DFT results

Calculations on CdCu₂SiS₂Te₂ (C2) (-2% uniaxial deformation along [001]) with HSE06 yield a theoretical smallest valence-to-conduction band gap at the same k-point of 1.713 eV, a strain-induced change in total energy of 1.371 meV per atom and a uniaxial stress (tension positive) of -0.912 GPa.
With r2SCAN, we obtain for ZnBeGe₂As₄ (I4̄) a theoretical smallest valence-to-conduction band gap at the same k-point of 1.177 eV.
With mBJ, we obtain for AlGaB₃N₅ (R3m) (10 GPa) a theoretical smallest valence-to-conduction band gap at the same k-point of 4.274 eV.
Calculations on baddeleyite-type titania (+1.5% biaxial strain parallel to (001)) with HSE06 yield a theoretical smallest valence-to-conduction band gap at the same k-point of 4.053 eV, a strain-induced change in total energy of 4.540 meV per atom and a direction-averaged in-plane stress σip (positive for tension) of 3.608 GPa. In experiments on unstrained TiO2 (anatase, I41/amd), the smallest direct gap is 3.5 eV.
Calculations on TiCu₂Ag₂Te₄ (I4̄2m) (-0.75% biaxial strain parallel to (001)) with r²SCAN0 yield a theoretical smallest valence-to-conduction band gap at the same k-point of 2.624 eV, a strain-induced change in total energy of 0.559 meV per atom and a direction-averaged in-plane stress σip (positive for tension) of -0.447 GPa.
With HSE06, we obtain for Ga₂In₅P₅As₂ (R3m) (3 GPa) a theoretical smallest valence-to-conduction band gap at the same k-point of 1.083 eV.
Calculations on Cs₂H₂SSe (Pm) with revPBE0 yield a theoretical smallest valence-to-conduction band gap at the same k-point of 4.831 eV.
Calculations on BiTaO4 (I41/a) with AM05 yield a theoretical smallest valence-to-conduction band gap at the same k-point of 3.517 eV. In experiments on BiTaO4 (P-1), the band gap is 3.06 eV (powder, UV-vis diffuse reflectance).
With LC-ωPBE, we obtain for CdCaH₂O₂F₂ (Pm) a theoretical smallest valence-to-conduction band gap at the same k-point of 10.71 eV.
Calculations on BaSbO₃ (R3) (constrained to the BaBiO₃ lattice) with LDA yield a theoretical smallest valence-to-conduction band gap at the same k-point of 2.294 eV. In the lab, unstrained BaSbO3 (breathing-distorted cubic perovskite, Fm-3m) shows a smallest direct gap of 2.54 eV (powder, 300 K, diffuse reflectance spectroscopy).
Calculations on Al₂Sr₃As₄ (C2/c) (+0.75% biaxial strain parallel to (100)) with DD-PBE0 yield a theoretical smallest valence-to-conduction band gap at the same k-point of 1.834 eV.
With r²SCAN0+SOC, we obtain for SnAl₂CaO₆ (R3) a theoretical smallest valence-to-conduction band gap at the same k-point of 5.517 eV.
With HSE06, we obtain for ordered Mg₀.₅Cd₀.₅Se (R3m) (-1.2% uniaxial deformation along [0001]) a theoretical smallest valence-to-conduction band gap at the same k-point of 2.316 eV, a strain-induced change in total energy of 1.081 meV per atom and a uniaxial stress (tension positive) of -0.741 GPa.
Calculations on RbNa4CuO2Se (P4/mmm) with HSE06 yield a theoretical smallest valence-to-conduction band gap at the same k-point of 2.628 eV.
With DD-PBE0, we obtain for SnZrO₄ (I4₁/amd) a theoretical smallest valence-to-conduction band gap at the same k-point of 4.909 eV.
With HISS, we obtain for SnZnBeSiP₄ (I4̄) a theoretical smallest valence-to-conduction band gap at the same k-point of 2.307 eV.
Calculations on SnAg₂MgTe₄ (I4̄) (-2.4% uniaxial deformation along [100]) with PBE0 yield a theoretical smallest valence-to-conduction band gap at the same k-point of 1.734 eV.
With PBEsol, we obtain for MgCa₂O₃ (P3̄m1) a theoretical smallest valence-to-conduction band gap at the same k-point of 4.392 eV.
Calculations on InAgC₄N₄ (P4̄3m) with r2SCAN yield a theoretical smallest valence-to-conduction band gap at the same k-point of 4.510 eV.
With rVV10, we obtain for Al₂SrSe₄ (I422) a theoretical smallest valence-to-conduction band gap at the same k-point of 2.936 eV.
With sX-LDA, we obtain for sodium bromide (P4₂/mnm) a theoretical smallest valence-to-conduction band gap at the same k-point of 4.784 eV. Experimentally, NaBr (NaCl structure, Fm-3m) has a band gap of 7.5 eV (approximate value).
With GW (G₀W₀@HSE06), we obtain for Ga2Al2PAs3 (Amm2) (on the lattice of Ga2Al2PSb3) a theoretical smallest valence-to-conduction band gap at the same k-point of 1.035 eV.
With revTPSS, we obtain for cadmium diphosphide (Pna2₁) a theoretical smallest valence-to-conduction band gap at the same k-point of 1.776 eV. In experiments on CdP2 (P43212), the band gap is 2.02 eV (single crystal, 293 K).
With sX-LDA, we obtain for wurtzite gallium(III) phosphide (P6₃mc) (+1.5% biaxial strain parallel to (112̄0)) a theoretical smallest valence-to-conduction band gap at the same k-point of 1.745 eV. Experimentally, GaP (wurtzite, P63mc) has a band gap of 2.13 eV (nanostructure, 4 K).
With HSE06, we obtain for Ga₂Se₂Te (I4₁md) (-1.5% biaxial strain parallel to (110)) a theoretical smallest valence-to-conduction band gap at the same k-point of 2.602 eV, a strain-induced change in total energy of 1.795 meV per atom and a direction-averaged in-plane stress σip (positive for tension) of -0.662 GPa.
Calculations on CdSiPAs (I212121) (on the lattice of MgSiPAs) with CAM-B3LYP yield a theoretical smallest valence-to-conduction band gap at the same k-point of 4.296 eV.
Calculations on Rb₂SF₄Br₂ (I4/mmm) (constrained to the Rb₂SeF₄Br₂ lattice) with MS2 yield a theoretical smallest valence-to-conduction band gap at the same k-point of 1.519 eV.
Calculations on Ga₃PAs₂ (P3m1) (+1.5% uniaxial deformation along [0001]) with MS2 yield a theoretical smallest valence-to-conduction band gap at the same k-point of 1.076 eV.
Calculations on TaPO₅ (P4/nmm) with HSE06 yield a theoretical smallest valence-to-conduction band gap at the same k-point of 6.022 eV.
With HISS, we obtain for Cu2CdSiSeTe3 (Cm) (-2% uniaxial strain along [100]) a theoretical smallest valence-to-conduction band gap at the same k-point of 1.741 eV, a strain-induced change in total energy of 2.368 meV per atom and a uniaxial stress (tension positive) of -1.437 GPa.
Calculations on IrNbSi (F4̄3m) with GW (G₀W₀@HSE06) yield a theoretical smallest valence-to-conduction band gap at the same k-point of 1.691 eV.
Calculations on Rb2PbCl6 (P-3m1) with HISS+SOC yield a theoretical smallest valence-to-conduction band gap at the same k-point of 3.287 eV, a C11 of 25.23 GPa, a C12 of 8.21 GPa, a C13 of 1.29 GPa, a C33 of 8.62 GPa and a C44 of -0.71 GPa.